Simulation summary

- VTiO$_{4}$ [Cmmm]: CHGNet 0.3.0 (machine-learned potential) cell volume per atom 10.5 Å3/atom
- SiGe [Pmma], at 6 GPa: DFT (PBEsol) cell volume per atom 20.1 Å3/atom
- TaN [P63mc]: DFT (PBE) cell volume per atom 13.1 Å3/atom [lab value: TaN (P6/mmm): volume = 11.28 Å³/atom (diffraction)]
- In2AlAsSb2 [Pm], -0.5% biaxial strain in the (010) plane: DFT (PBE) cell volume per atom 31.7 Å3/atom
- CaLi$_{2}$GeO$_{4}$ [I$\bar{4}$2m], (001) biaxial strain, ε = -0.5%: rigid-ion Morse (force field) cell volume per atom 11.0 Å3/atom [lab value: unstrained CaLi2GeO4 (I-42m): volume = 10.89 Å³/atom (diffraction)]
- BiCdS$_{2}$Br [C2/m]: DFT (r2SCAN) cell volume per atom 25.4 Å3/atom [lab value: volume = 24.94 Å³/atom (293 K, diffraction)]
- fcc Ir [Fm-3m], -0.75% biaxial strain in the (111) plane: MEAM (force field) cell volume per atom 14.0 Å3/atom [lab value: unstrained Ir (Fm-3m): volume = 14.15 Å³/atom (diffraction)]
- HfTa$_{4}$C$_{5}$ [C2/m]: PET-OMAD-S (machine-learned potential) cell volume per atom 11.2 Å3/atom
- Zn$_{2}$CaO$_{3}$ [R3], at 5 GPa: CHGNet 0.3.0 (machine-learned potential) cell volume per atom 13.4 Å3/atom
- GaTlSeTe [Fmmm], -1% uniaxial deformation along [100]: DFT (PBE) cell volume per atom 30.0 Å3/atom
- Ni$_{2}$HfSi$_{2}$ [I4/mmm], at 3 GPa: MACE-MPA-0 (machine-learned potential) cell volume per atom 13.4 Å3/atom
- ordered WSe$_{1.75}$Te$_{0.25}$ [P3m1], (0001) biaxial strain, ε = -4.5%: PET-MAD-S 1.6+D3(BJ) (machine-learned potential) cell volume per atom 19.9 Å3/atom
- Al$_{5}$Ir [R$\bar{3}$c]: RPBE cell volume per atom 15.3 Å3/atom
- ordered GaTe$_{0.25}$Se$_{0.25}$S$_{0.5}$ [P3m1]: PBE+D3(BJ) cell volume per atom 24.3 Å3/atom
- InS [C2/m]: PBE+D3(BJ) cell volume per atom 23.0 Å3/atom [lab value: InS (Pnnm): volume = 23.29 Å³/atom (diffraction)]
- tetragonal GaAgS$_{2}$: DFT-LDA cell volume per atom 20.5 Å3/atom [lab value: volume = 21.15 Å³/atom (diffraction)]